First-principles data

Compound, Space group, Case, Theory, V/N [Å³/atom], measured
SrB₂S₄, Cccm, -, PET-OMAD-S+D3(BJ) (machine-learned potential), 18, SrB2S4 (R-3): volume = 21.93 Å³/atom (diffraction)
strontium lead selenide Sr₄PbSe₅, I4/m, -, MACE-MPA-0 (machine-learned potential), 31, -
KLa₂TaS₄O₂, P1̄, -, BLYP, 25, -
intermetallic BaAu₂Ga₂, I4/mmm, uniaxial [001] strain of +0.75%, mBEEF, 23, -
MgThIBr₅, Cm, -, rVV10, 36, -
intermetallic CaTi₂Ir₃, P4/mmm, -, HSE06 hybrid DFT, 16, -
intermetallic AuPd₂In₃, P4/mmm, -, r2SCAN+SOC, 18, -
AgGeBi, P3m1, -, PET-OMat-S (machine-learned potential), 24, -